CsBi3Ge2As6O24 (space group P-3, no. 147), temperature: 300 by HSE06 -> lattice thermal conductivity along c at 300 K by the Boltzmann equation in HSE06 1.28 W/(m K)
frankdicksonite (BaF2), temperature: 300 by HSE06 -> lattice thermal conductivity along c at 300 K by the Boltzmann equation in HSE06 5.27 W/(m K) [observed: thermal conductivity 12 W/(m K) (fluorite, 300 K)]
HoTa3O6 (space group P6_322, no. 182), temperature: 300 by HSE06 -> lattice thermal conductivity along c at 300 K by the Boltzmann equation in HSE06 9.01 W/(m K)
Al4Ge3O12 (space group C2/m, no. 12), temperature: 300 by HSE06 -> lattice thermal conductivity along c at 300 K by the Boltzmann equation in HSE06 16.74 W/(m K)
ZnBe3Se4 (space group P-43m), temperature: 300 by HSE06 -> lattice thermal conductivity along c at 300 K by the Boltzmann equation in HSE06 29.30 W/(m K)
Pd2Al2O7 (space group C2/m, no. 12), temperature: 300 by HSE06 -> lattice thermal conductivity along c at 300 K by the Boltzmann equation in HSE06 24.10 W/(m K)
La3GaO6 (space group Cmc2_1, no. 36), temperature: 300 by HSE06 -> lattice thermal conductivity along c at 300 K by the Boltzmann equation in HSE06 3.34 W/(m K)
chalcopyrite ZnSnN2 (space group I-42d, no. 122), temperature: 300 by HSE06 -> lattice thermal conductivity along c at 300 K by the Boltzmann equation in HSE06 51.93 W/(m K)
CdGa2SiP4 (space group I-42m, no. 121), temperature: 300 by HSE06 -> lattice thermal conductivity along c at 300 K by the Boltzmann equation in HSE06 22.21 W/(m K)
half-Heusler HfCoSb, temperature: 300 by HSE06 -> lattice thermal conductivity along c at 300 K by the Boltzmann equation in HSE06 23.39 W/(m K) [observed: thermal conductivity 11.9 W/(m K) (less the electrons' share)]
BeGe4O9 (space group P2_1/m, no. 11), temperature: 300 by HSE06 -> lattice thermal conductivity along c at 300 K by the Boltzmann equation in HSE06 22.88 W/(m K)
β-Al2TiO5, temperature: 300 by HSE06 -> lattice thermal conductivity along c at 300 K by the Boltzmann equation in HSE06 12.41 W/(m K) [observed: thermal conductivity 2 W/(m K) (orthorhombic, ceramic, 293 K)]